DFT results

With DFT (PBEsol), we obtain for trigonal AlGa2NP2 in P3m1, No. 156 (-0.5% biaxial strain in the (11-20) plane) a lattice constant a of 3.633 Å, a lattice constant c of 8.861 Å, a density of 3.955 g/cm³, a mean distance to the nearest neighbour of 2.127 Å, a shortest distance from N to its first shell of neighbours of 1.880 Å and a longest distance from N to its first shell of neighbours of 1.880 Å. Calculations on 3C-gallium monophosphide with DFT (PBEsol) yield a volume of 20.1 Å³ per atom. In the lab, it shows a volume of 20.24 Å³/atom (diffraction). Calculations on MgLa2O4 in I4/mmm with r2SCAN meta-GGA yield a volume of 13.5 Å³ per atom. With DFT (PBE), we obtain for SrFe2HfO6 in R3 (+2% biaxial strain in the (0001) plane) a magnetic moment of 0.00 μB per atom.